First-principles data

With DFT (PBEsol), we obtain for GaAgSe2O8 (C2/m, monoclinic) a volume of 13.5 Å³/atom.
Calculations on PbSiGe6 (I-4, tetragonal) (+3% (001) biaxial strain) with PET-OMAD-S (machine-learned potential) yield a volume of 25.0 Å³/atom.
Calculations on B1 MgSe with PET-OMAD-S+D3(BJ) (machine-learned potential) yield a volume of 19.4 Å³/atom.
Calculations on NbIr5Al4 (P4/mmm) with PET-OMAD-S (machine-learned potential) yield a volume of 13.8 Å³/atom.
Calculations on ordered In0.5Ga0.25Al0.25P (Cm, monoclinic) with DFT (r2SCAN) yield a volume of 23.0 Å³/atom.
Calculations on Hf2Zr2P (P-3m1) with HSEsol yield a volume of 21.0 Å³/atom.
With DFT (PBEsol), we obtain for Na2PbSnCl6 (R3) a volume of 28.0 Å³/atom.
With MACE-MPA-0 (machine-learned potential), we obtain for Cs2Y2S3Te (P3m1) (-1.5% biaxial strain in the (0001) plane) a volume of 31.1 Å³/atom.
Calculations on AlZn2AgS3O (Cm, monoclinic) with DFT-LDA yield a volume of 17.2 Å³/atom.
With PET-OMAD-S (machine-learned potential), we obtain for GaB4P4Sb (Imm2, orthorhombic) a volume of 14.2 Å³/atom.
Calculations on SrHfPt intermetallic (P4/nmm, tetragonal) with SevenNet-l3i5 (machine-learned potential) yield a volume of 26.8 Å³/atom.
In the lab, Ni2Sc (Fd-3m) shows a volume of 13.72 Å³/atom (diffraction). Calculations on cubic Laves phase Ni2Sc with SevenNet-0 (machine-learned potential) yield a volume of 13.7 Å³/atom.
With vdW-DF3-opt2, we obtain for Y3AlN (yttrium aluminum nitride) (Pm-3m, cubic) a volume of 21.3 Å³/atom.
With DFT (PBEsol), we obtain for ordered Sr0.5Ca0.5ScPO (Pm, monoclinic) a volume of 22.0 Å³/atom.
With rVV10, we obtain for CuAlTe2 (copper aluminum telluride) (Pm, monoclinic) (pressure: 1.5 GPa) a volume of 25.7 Å³/atom.
Calculations on ordered Mg0.5Hg0.5S (P-4m2, tetragonal) with DFT (r2SCAN) yield a volume of 24.3 Å³/atom.
Calculations on Ta4Pt intermetallic (R-3m, rhombohedral) with r²SCAN+SOC yield a volume of 17.3 Å³/atom.
Calculations on TiRhAg2 intermetallic (I4/mmm, tetragonal) with r²SCAN+rVV10 yield a volume of 15.4 Å³/atom.
With GAM, we obtain for chalcopyrite-type SnZnSb2 (+0.75% (110) biaxial strain) a volume of 35.0 Å³/atom.
Calculations on Sn2GeSe3 (P3m1) with DFT (PBEsol) yield a volume of 24.7 Å³/atom.
Calculations on ZrPbAg2S2Se2 (C2, monoclinic) with PET-MAD-S 1.6 (machine-learned potential) yield a volume of 26.0 Å³/atom.
With PET-OMAD-S+D3(BJ) (machine-learned potential), we obtain for LuCoH6 (lutetium cobalt hydride) (R-3m, rhombohedral) (+0.75% (0001) biaxial strain) a volume of 6.7 Å³/atom.
With DFT (r2SCAN), we obtain for Au4Pb4BiSb3 (gold lead bismuth antimonide) (P-43m, cubic) a volume of 27.7 Å³/atom.
Calculations on Si7C (Pmm2, orthorhombic) (uniaxial strain ∥ [010]: +2.4%) with DFT-LDA yield a volume of 17.0 Å³/atom.
Measurements on SnS (Pnma) find a volume of 24.31 Å³/atom (diffraction). Calculations on SnS (tin sulfide) (Cmc21, orthorhombic) with vdW-DF3-opt1 yield a volume of 23.9 Å³/atom.
Calculations on ordered Mg0.75Cd0.25S0.25Se0.25Te0.5 (Cm, monoclinic) (pressure: 1 GPa) with DFT (r2SCAN) yield a volume of 28.7 Å³/atom.
Calculations on Y3C (yttrium carbide) (R-3m, rhombohedral) with MACE-MPA-0 (machine-learned potential) yield a volume of 26.0 Å³/atom.
With DFT (PBEsol), we obtain for Rb3TlIn4Se4 (rubidium thallium indium selenide) (Cm, monoclinic) a volume of 32.3 Å³/atom.
Calculations on HfFe4Au intermetallic (F-43m, cubic) with DFT-LDA yield a volume of 12.5 Å³/atom.
Experiment gives unstrained Bi2Se3 (R-3m) a volume of 28.38 Å³/atom (diffraction). With DFT-LDA, we obtain for paraguanajuatite (Bi2Se3) (uniaxial strain ∥ [11-20]: -1.2%) a volume of 27.1 Å³/atom.
As measured, RbAuF4 (I4/mcm) has a volume of 18.86 Å³/atom (diffraction). With WC, we obtain for RbAuF4 (rubidium gold fluoride) (Immm, orthorhombic) a volume of 16.9 Å³/atom.
Calculations on NaSrZnBi intermetallic (F-43m, cubic) with DFT (r2SCAN) yield a volume of 29.7 Å³/atom.